Computed values

formula; symmetry; method; density [g/cm³]; mean distance to the nearest neighbour [Å]; lattice constant a [Å]; lattice constant c [Å]; mean distance from the Sn site to its first shell of neighbours [Å]; expt.
tetragonal SrPdSn₃; I4mm; r²SCAN; 6.940; 2.827; 4.821; 11.33; 3.097; a = 4.79, c = 11.23 Å (diffraction)